Computed values

| Compound | Symmetry | Case | Functional | Remark | Result | experiment |
|---|---|---|---|---|---|---|
| CuVF6 | R-3 | - | r2SCAN | - | energy of formation -2.62 eV per atom | - |
| Sc2InAlN4 | P4mm | - | RPA@r2SCAN | - | energy of formation -1.26 eV per atom | - |
| AlGa2B2N5 | #160 | - | HSE06 | - | calculated band gap 3.73 eV | - |
| CrRh | Amm2 | - | MACE-MPA-0 (machine-learned potential) | - | volume 13.1 Å³ per atom | - |
| LuHgPb | P63/mmc | - | HSE06 | - | calculated band gap 0.00 eV | - |
| CdPb3S3Se | Pmmm | - | PET-MAD-S 1.6 (machine-learned potential) | - | shear modulus (Hill average) 26.06 GPa; Young's modulus (Hill average) 67.77 GPa; Poisson's ratio (Hill average) 0.300; longitudinal speed of sound in a polycrystal 3.539 km/s; transverse speed of sound in a polycrystal 1.891 km/s; elastic Debye temperature 212.6 K | - |
| Pt3Cr | #194 | - | r2SCAN | doubtful | energy of formation -0.25 eV per atom | - |
| Fe3As | #223 | - | SOGGA | - | bulk modulus 201 GPa | - |
| Al2CoPt2 | #139 | - | AM05 | - | density of states within about 0.2 eV of the Fermi level 0.943 states/eV per atom; spin polarisation near the Fermi level -70.98 %; largest spin moment on one atom 1.625 μB | - |
| Ga2AuAgO4 | #5 | - | r2SCAN+D3(BJ) | - | energy of formation -1.13 eV per atom | - |
| PtRhScMg | #111 | - | HSE12s | - | calculated band gap 0.00 eV | - |
| BaGeBr6 | #225 | - | PBEsol | - | bulk modulus 19 GPa | - |
| ordered BaAg2In1.5Ga0.5 | #115 | - | r2SCAN | - | density of states within about 0.2 eV of the Fermi level 0.643 states/eV per atom | - |
| Ag2ScO4 | #88 | ε_biax = -1% in the (001) plane | r2SCAN | - | calculated band gap 0.00 eV | - |
| SnHfCd2Cu4S8 | #38 | - | PET-MAD-S 1.6+D3(BJ) (machine-learned potential) | - | volume 20.7 Å³ per atom | - |
| rhombohedral AgBiSe2 | R-3m | - | M11 | - | onset of strong absorption (10 per μm) 5.749 eV; reflectance at 589 nm 25.39 %; refractive index at 589 nm 3.031; extinction coefficient at 589 nm 0.000; refractive index at 193 nm 6.617; extinction coefficient at 193 nm 2.367 | - |
| ordered Ga0.5Al0.5Se | #187 | ε_biax = -1% in the (0001) plane | MACE-MPA-0+D3(BJ) (machine-learned potential) | - | energy relative to the unstrained cell 1.772 meV/atom; mean in-plane stress, positive in tension -1.192 GPa | - |
| La2RhGa4Ge2 | I4/mmm | - | r2SCAN | - | volume 21.2 Å³ per atom | - |
| MoLa2O6 | #68 | - | r2SCANh | - | calculated band gap 3.71 eV | MoLa2O6 (I-42m): band gap 3.65 eV (powder, absorption edge from reflection spectrum) |
| C12H16Cl2AgN4O2 | P-1 | - | rVV10 | doubtful: a missing or small moment may come from starting with too little spin, or none | energy of formation -0.23 eV per atom | - |
| BaZrAs2 | P63/mmc | -1% biaxial strain in the (10-10) plane | r2SCAN | - | volume 26.5 Å³ per atom | - |
| VWSi2C4 | P3m1 | - | r2SCAN | - | density of states within about 0.2 eV of the Fermi level 0.304 states/eV per atom | - |
| ordered Mg0.5Zn0.5S0.75Te0.25 | #160 | - | SevenNet-l3i5 (machine-learned potential) | - | elastic constant C44 11.44 GPa; Poisson's ratio (Hill average) 0.359; longitudinal speed of sound in a polycrystal 4.541 km/s; transverse speed of sound in a polycrystal 2.132 km/s; elastic Debye temperature 247.8 K | - |
| Sc2InS | R-3m | +3% uniaxial strain along [1-100] | HSE06 | - | volume 21.1 Å³ per atom | - |